First-principles data

Task: estimate the PBEsol result for tetragonal AgTlI2 (I4/mcm, No. 140) (biaxially strained by +1% in the (001) plane, cell otherwise fixed) (remark: doubtful).
Answer: mean clamped-ion dielectric constant 7.090 and static refractive index n(0) averaged over directions 2.663

Task: estimate the PBE result for rhombohedral CaPdBr6 (R-3, No. 148) (remark: doubtful).
Answer: mean clamped-ion dielectric constant 7.408 and static refractive index n(0) averaged over directions 2.722

Task: estimate the PBE+D3(BJ) result for trigonal Mo2Se3Te (P3m1, No. 156) ((0001) plane strained biaxially by -0.5%) (remark: doubtful).
Answer: mean clamped-ion dielectric constant 15.65 and static refractive index n(0) averaged over directions 3.956

Task: estimate the PBEsol result for zinc-blende InP (F-43m, No. 216) (remark: doubtful).
Answer: mean clamped-ion dielectric constant 12.40 and static refractive index n(0) averaged over directions 3.522
Experimentally, InP (F-43m) has an electronic permittivity of 9.61 (zincblende, from oscillator fit, infrared reflectance) and a refractive index of 3.1 (approximate).

Q: What does AM05 give for NaH (Fm-3m) (+1% biaxial strain in the (001) plane)?
A: The mean clamped-ion dielectric constant is 3.212, the static refractive index n(0) averaged over directions is 1.792 and the double refraction (n_e − n_o) is -0.009.
As measured, unstrained NaH (Fm-3m) has a refractive index of 1.47 (at 589 nm, 298 K).

Task: estimate the PBEsol result for trigonal HgMgS2 (P3m1, No. 156) (remark: doubtful).
Answer: mean clamped-ion dielectric constant 6.728

Q: What does LDA give for 3C-SiC (F-43m, No. 216)?
A: The mean clamped-ion dielectric constant is 6.971, the static refractive index n(0) averaged over directions is 2.640 and the double refraction (n_e − n_o) is 0.000.
In experiments on SiC (F-43m), the electronic permittivity is 6.52 (3C, index squared extrapolated to zero photon energy, refractive index extrapolation) and the refractive index is 2.64 (3C, at 620 nm, 293 K). In experiments on SiC (6-layer polytype, P63mc), the size of the birefringence is 0.043 (at 589 nm, Thibault's sodium-light value).

Task: estimate the PBE result for CuAu-ordered Ga2PAs ((100) plane strained biaxially by +1%) (remark: doubtful).
Answer: mean clamped-ion dielectric constant 13.59